According to DFT (r2SCAN), PtZn2Cu (space group #65) has a mass density of 11.99 g/cm^3, an average nearest-neighbor distance ⟨dNN⟩ of 2.645 Å, a unit cell dimension a of 5.368 Å, a b-axis length of 7.227 Å, a lattice parameter c of 2.780 Å and an average distance from the Zn site to its 12 nearest neighbors of 2.674 Å.

At the hybrid DFT (HSE06) level, FrCdCl3 (space group #221) (+1.5% shear strain between [110] and [001]) shows a theoretical bandgap energy of 3.10 eV.

According to HISS, BaRh2GeAs (space group Fmm2) has a volume per atom of 21.2 Å3/atom.

At the DFT (PBEsol) level, MnAl (space group #123) (at 15 GPa) (remark: doubtful: the cells may differ in a second way, such as a distortion that only some of them made, so their differences needn't come from the stated change) shows a unit cell dimension a of 2.840 Å and a lattice parameter c of 2.840 Å. Experimentally, MnAl (τ, tetragonally distorted CsCl type, P4/mmm) at ambient pressure has a = 2.77, c = 3.54 Å.

According to DFT (r2SCAN), LiBaBO3 (space group C2/m) (remark: without LO-TO splitting) has a maximum zone-center phonon frequency (no LO-TO splitting) of 1222 cm-1.

At the vdW-DF-C09 level, tetragonal CHN (space group #107) (at 3 GPa) shows a volume per atom of 9.7 Å3/atom.

According to MACE-MPA-0 (machine-learned potential), ZrTiN2O (space group C2/m) has a Debye temperature from elastic constants of 576.4 K.

At the DFT (r2SCAN) level, post-perovskite MgSiO3 (+2% uniaxial strain along [010]) shows an E(ε) − E(0) of 4.114 meV per atom and a uniaxial stress σ (positive in tension) of 8.073 GPa.

At the r2SCAN+SOC level, PtCu (space group #129) shows a volume per atom of 13.4 Å3/atom.

According to SCAN, ordered Cs0.2Rb0.2Li0.6Br (space group #8) has a theoretical minimum direct band gap of 5.041 eV.

According to DFT (PBEsol), Ag3Sc2InSe6 (space group #12) has an enthalpy of formation of -0.74 eV atom⁻¹.

At the r2SCAN+rVV10+SOC level, Rh3AsP (space group #24) (+0.8% biaxial strain in the (100) plane) shows a theoretical bandgap energy of 0.00 eV.

According to hybrid DFT (HSE06), Bi3GaO (space group #221) has an electronic density of states near the Fermi level (within about 0.4 eV) of 0.631 states/eV per atom and a highest Γ-point phonon frequency of the simulation cell of 237.4 cm-1.

At the DFT (r2SCAN) level, K5H4F (space group #166) (+1.2% shear strain between [0001] and [11-20]) shows a frequency of the lowest Γ-point optical mode (negative values denote imaginary frequencies) of 50.77 cm-1.

According to mTASK, tetragonal zircon BiVO4 (space group #141) has a theoretical bandgap energy of 3.44 eV.

At the LAK level, Ba2Au3Si (space group Pmm2) (remark: doubtful: it includes the strain energy of another functional's geometry) shows an enthalpy of formation of -0.72 eV atom⁻¹.

At the PET-OMat-S (machine-learned potential) level, Mn6Se4TeS (space group #8) shows a bulk elastic modulus of 44 GPa.

According to GFN1-xTB (tight binding), SnGe3Si6 (space group Imm2) has a bulk elastic modulus of 78 GPa.

At the DFT (PBEsol) level, Cs2ThCl4I2 (space group #12) shows a static dielectric constant κ of 8.0.

At the TM level, Zr2InC (space group #166) shows an electronic density of states near the Fermi level (within about 0.2 eV) of 0.282 states/eV per atom and a mean Fermi speed of 5.402 10⁵ m/s.

According to hybrid DFT (HSE06), BaWSe4 (space group #141) has a theoretical minimum direct band gap of 1.710 eV.

According to DFT (PBEsol), Ba3Hf2TiO9 (space group #164) has a static dielectric constant κ of 69.4.

At the DD-RSH-CAM level, wurtzite BAs (space group #186) shows a theoretical bandgap energy of 1.81 eV. In the lab, BAs (cubic (zinc blende), F-43m) shows a band gap of 1.82 eV (single crystal, 300 K, UV-visible absorption).

According to DD-r2SCANH, RbScC2O6 (space group #148) has a theoretical bandgap energy of 7.84 eV.

At the DFT (PBEsol) level, BaYB2O6 (space group #148) shows a single-crystal elastic constant C33 of 76.26 GPa, a single-crystal elastic constant C44 of 24.63 GPa, a VRH Poisson's ratio of 0.346, a polycrystalline longitudinal elastic wave velocity vl of 5.307 km/s, a transverse wave speed cT in a polycrystalline solid of 2.575 km/s and a Debye temperature from elastic constants of 356.6 K.

According to DFT (PBEsol), RbCO3 (space group #167) (on the lattice of CsCO3) has a frequency of the lowest Γ-point optical mode (negative values denote imaginary frequencies) of 46.76 cm-1.

According to DFT (r2SCAN), Mo2IrRh (space group #123) has an enthalpy of formation of -0.26 eV atom⁻¹.

According to rev-vdW-DF2, Co3Al (space group #225) has a total magnetic moment per atom of 0.95 Bohr magnetons per atom.

According to AM05, KBiS2 (space group P-3m1) has a strong-absorption onset (α = 10 μm⁻¹) of 2.239 eV, a R(589 nm) of 34.37 %, a real refractive index (589 nm) of 3.818, an imaginary part of the refractive index at 589 nm of 0.236, a real refractive index (193 nm) of 0.926 and an imaginary part of the refractive index at 193 nm of 1.058.

According to LAK, ReAlSi (space group #129) (remark: doubtful: it includes the strain energy of another functional's geometry) has an enthalpy of formation of -0.52 eV atom⁻¹.

According to DFT (r2SCAN), TaPO5 (space group #129) (at 5 GPa) has a volume per atom of 11.5 Å3/atom. In the lab, TaPO5 (P21/c) at ambient pressure shows a volume of 14.08 Å³/atom (diffraction).

According to DFT (r2SCAN), ordered Mg0.25Cd0.75S0.25Se0.75 (space group #160) has an electron band mass of 0.14 m_0.